Simulation summary

Within HSE06@PBE, AlIn2P2Sb (#119) (+0.75% biaxial strain in the (001) plane) is found to have a theoretical band gap of 0.88 eV.

Measurements on HfO2 (phase not stated) find a band gap of 6.0 eV (gate oxide). Within HSE06@PBE, cubic HfO2 (at 3 GPa) is found to have a theoretical band gap of 5.63 eV.

As measured, unstrained SiO2 (quartz, P3121) has a band gap of 9.0 eV (approximate). alpha-quartz SiO2 (#154) (+2% uniaxial strain along [0001]) was studied in PW91, where its theoretical band gap equals 5.63 eV.

NbLaSe4 (#88) (-3% biaxial strain in the (001) plane) was studied in HSE06@PBE, where its theoretical band gap equals 1.77 eV.

Within r2SCAN+rVV10, Co3Fe5 (#229) (+1.6% biaxial strain in the (001) plane) is found to have a theoretical band gap of 0.00 eV.

Within PBE0, Hf4SSe6Te (#6) (+2.4% biaxial strain in the (001) plane) is found to have a theoretical band gap of 1.27 eV.

Within PBE+D3(BJ), ReSTe (#160) (at 3 GPa) is found to have a theoretical band gap of 0.00 eV.

Ga2Zn2Au (#37) was studied in PBEsol+D3(BJ), where its theoretical band gap equals 0.00 eV.

ZnCl2 (#166) was studied in HSE06, where its theoretical band gap equals 5.75 eV.

VNbO5 (#8) was studied in PBE, where its theoretical band gap equals 1.77 eV.

In experiments on PbSe (phase not stated), the band gap is 0.26 eV (298 K, direct, at L, optical absorption). PbSe (Cmcm) was studied in rev-vdW-DF2, where its theoretical band gap equals 0.73 eV.

Within revPBE, a sheet of BiCl3 (+0.8% uniaxial strain in its plane, at right angles to a shortest lattice vector) is found to have a theoretical band gap of 3.45 eV.

Within HSE06, YLuO3 (#156) (+2% biaxial strain in the (0001) plane, other dimensions held) is found to have a theoretical band gap of 5.80 eV.

Within HSE06, a sheet of W2Te3S is found to have a theoretical band gap of 1.68 eV.

In the lab, unstrained CdP2 (P43212) shows a band gap of 2.02 eV (single crystal, 293 K). CdP2 (I4122) (+1.5% shear strain between [110] and [001]) was studied in GLLB-SC, where its theoretical band gap equals 1.11 eV.

Within HSE06@PBE, Ca2NI (#166) (-3% uniaxial strain along [11-20]) is found to have a theoretical band gap of 3.29 eV.

In the lab, unstrained TiO2 (phase not stated) shows a band gap of 3.0 eV (bulk). Within GLLB-SC, TiO2 (#180) (+1% biaxial strain in the (10-10) plane) is found to have a theoretical band gap of 5.67 eV.

Zr2Ba3S4Te3 (#107) (at 2 GPa) was studied in PBE, where its theoretical band gap equals 0.00 eV.

Within PBE+SOC, TiPbO3 (#38) (+1% biaxial strain in the (001) plane) is found to have a theoretical band gap of 2.24 eV.

When CaTiO3 (orthorhombic, Pnma) is measured, the band gap is 3.6 eV. cubic CaTiO3 (Pm-3m) was studied in GLLB-SC, where its theoretical band gap equals 4.06 eV.

Experimentally, unstrained SrTe (Fm-3m) has a smallest direct gap of 3.6 eV (optical spectroscopy). rock-salt SrTe (Fm-3m) (+1.6% biaxial strain in the (001) plane, other dimensions held) was studied in GW (G0W0@PBE), where its theoretical band gap equals 2.78 eV.

Measurements on unstrained ZnSe (F-43m) find a band gap of 2.58 eV (298 K, direct). Within revPBE, ZnSe (#156) (on the lattice of ZnS) is found to have a theoretical band gap of 2.08 eV.

Measurements on unstrained Ta2O5 (phase not stated) find a band gap of 3.9 eV. Within mBJ, Ta2O5 (#25) (+1% uniaxial strain along [001]) is found to have a theoretical band gap of 3.45 eV.

Ga4TeSe3 (#156) (+0.75% uniaxial strain along [1-100]) was studied in PBE+D4, where its theoretical band gap equals 0.37 eV.